| Crystal | Symmetry | Case | experiment | Functional | Remark | Result |
|---|---|---|---|---|---|---|
| BaIn2B2O7 | Cmcm | on the lattice of BaGa2B2O7 | - | HSEsol | - | calculated E_gap 4.60 eV |
| GeH3Cl | Cmc21 | +2% biaxial strain in the (001) plane, other dimensions held | - | rVV10 | - | strain energy 0.818 meV per atom; average in-plane stress (σxx + σyy)/2 (tensile > 0) 0.394 GPa |
| Cd2Mg2CsAs3 | Pmmm | - | - | DD-RSH-CAM | - | calculated Eg^dir 1.317 eV |
| Sn3Nb2S2Se8 | P3m1 | - | - | r2SCAN+rVV10 | - | atomic volume 24.1 Å^3/atom |
| Mg3BN3 | P4/mmm | +2% biaxial strain in the (001) plane | - | HSE12s | - | calculated Eg^dir 1.417 eV; median energy of optical transitions 9.130 eV |
| Hf | R-3m | - | - | BEEF-vdW | - | electronic DOS in a window of about ±0.2 eV centered on the Fermi energy 1.043 states/eV per atom; average band velocity magnitude at EF 3.640 10⁵ m/s |
| Pt2Ti2VS10 | P-3m1 | - | - | PBEsol+SOC | - | electronic DOS in a window of about ±0.4 eV centered on the Fermi energy 0.325 states/eV per atom; largest local spin magnetic moment μ_spin 1.081 Bohr magnetons; maximum absolute site-resolved orbital moment m_orb 0.011 Bohr magnetons |
| CIN | Pmmn | at 1.5 GPa | CIN (R3m) at ambient pressure: highest zone-centre phonon = 2172 cm⁻¹ (78 K, Raman) | PET-OMat-S+D3(BJ) (machine-learned potential) | doubtful: it relaxed to a cell whose proportions differ from the given one's by over 8%; without LO-TO splitting | ω_max(Γ) 2224 cm-1 |
| VTlBa2O6 | R-3 | - | - | HSE06 | doubtful: the cell is unstable against strain in DFT | c44 68.52 GPa; Voigt-Reuss-Hill Poisson ratio ν_VRH 0.297; polycrystalline longitudinal elastic wave velocity vl 5.665 km/s; transverse elastic wave velocity in the polycrystal 3.042 km/s; Debye temperature from elastic constants 421.9 K |
| Ca2CoRh3 | R-3m | - | - | AM05 | - | magnetization M 0.27 μB per atom |
| orthorhombic CuSrO2 | - | -2% uniaxial strain along [010] | - | r2SCAN+rVV10 | - | atomic volume 13.2 Å^3/atom |
| wurtzite InP | P63mc | - | InP (F-43m): volume = 25.41 Å³/atom (diffraction) | LDA | - | atomic volume 25.1 Å^3/atom |